DFT results

Within DFT-PBEsol, Hg2Mg4S3Te3 (P1, #1) is found to have a volume of 28.2 Å³ per atom.

PtZr2 (Immm, #71) was studied in EAM (force field), where its volume equals 21.0 Å³ per atom.

Within PET-OMat-S+D3(BJ) (machine-learned potential), PbCl4 (I-42m) (at 1.5 GPa) is found to have a volume of 27.6 Å³ per atom. In experiments on PbCl4 (C2/c) at ambient pressure, the volume is 30.40 Å³/atom (150 K, diffraction).

Within MACE-MPA-0 (machine-learned potential), FeLaO6Sr2 (Fm-3m, #225) (remark: not the ground state) is found to have a longitudinal speed of sound in a polycrystal of 5.559 km/s, a transverse speed of sound in a polycrystal of 2.694 km/s and an elastic Debye temperature of 369.3 K.